Calculated properties

PBEsol gives a 2D sheet of WS<sub>2</sub> (tungsten disulphide) an electron affinity of 3.80 eV.
Measurements on MgAg (Pm-3m) find a density of 6.07 g/cm³ (beta', single crystal, 200 K) and a = 3.302 Å (diffraction). PBEsol gives B2 MgAg (space group Pm-3m) a density of 6.205 g/cm³, a mean distance to the nearest neighbour of 2.843 Å, a lattice constant a of 3.283 Å and a mean distance from the Mg site to its 8 nearest neighbours of 2.843 Å.
PBEsol gives trigonal MgZnSe<sub>2</sub> (space group P3m1) (-1.6% biaxial strain parallel to (0001)) a computed smallest direct gap of 1.613 eV.
When unstrained C (P63/mmc) is measured, the volume is 8.82 Å³/atom (diffraction). optB88-vdW gives graphite (carbon) (space group P6<sub>3</sub>/mmc) (-2.4% biaxial strain parallel to (0001)) a volume of 8.2 Å³/atom.
r2SCAN predicts that trigonal SrGaAl<sub>2</sub>Si (space group P-3m1) (under uniaxial strain of +2% in the [1-100] direction) has a density of states within about 0.2 eV of the Fermi level of 0.303 states/eV per atom, an energy relative to the unstrained cell of 2.005 meV/atom and a uniaxial stress, positive in tension of 1.401 GPa.
MACE-MPA-0+D3(BJ) (machine-learned potential) predicts that rhombohedral NaInO<sub>2</sub> (sodium indate) (space group R-3m) (remark: doubtful: the cell is unstable against strain in DFT) has an elastic constant C11 of 146.8 GPa, an elastic constant C12 of 55.17 GPa, an elastic constant C13 of 40.01 GPa, an elastic constant C33 of 238.5 GPa and an elastic constant C44 of -28.87 GPa.
revPBE+D3(BJ) predicts that Ag5In3Bi4 (space group Pmm2) has a density of states within about 0.4 eV of the Fermi level of 0.388 states/eV per atom.
PBEsol predicts that hexagonal Ta<sub>2</sub>AsP (space group P-6m2) (under uniaxial strain of +3% in the [11-20] direction) has a lattice constant a of 3.331 Å, a lattice constant c of 6.721 Å, a density of 11.81 g/cm³, a mean distance to the nearest neighbour of 2.537 Å, a shortest distance from As to its first shell of neighbours of 2.603 Å and a longest distance from As to its first shell of neighbours of 2.617 Å.